Computed values

Calculations on ordered SnS0.5Se0.5 in R-3m, No. 166 (R-3m order with 12% unlike pairs) with PBE yield a volume of 26.7 A^3/atom.

Calculations on Ba2AlVO6 in Pmm2 with PBEsol yield a ρ of 6.180 g/cm³, a nearest-neighbor distance averaged over all atoms of 2.013 Å, an a of 3.838 Å, a unit-cell parameter b of 7.804 Å, a cell length c of 4.024 Å and an avg. NN distance at the Al site (6 neighbors) of 2.002 Å.

With PBEsol, we obtain for LaBiFe2O6 in R32 (-0.8% biaxial strain in the (0001) plane) a net magnetic moment μ of 0.59 μB/atom.

With PBEsol, we obtain for AuLiMgSn in F-43m, No. 216 a volume of 18.0 A^3/atom. When it is measured, the volume is 16.89 Å³/atom (diffraction).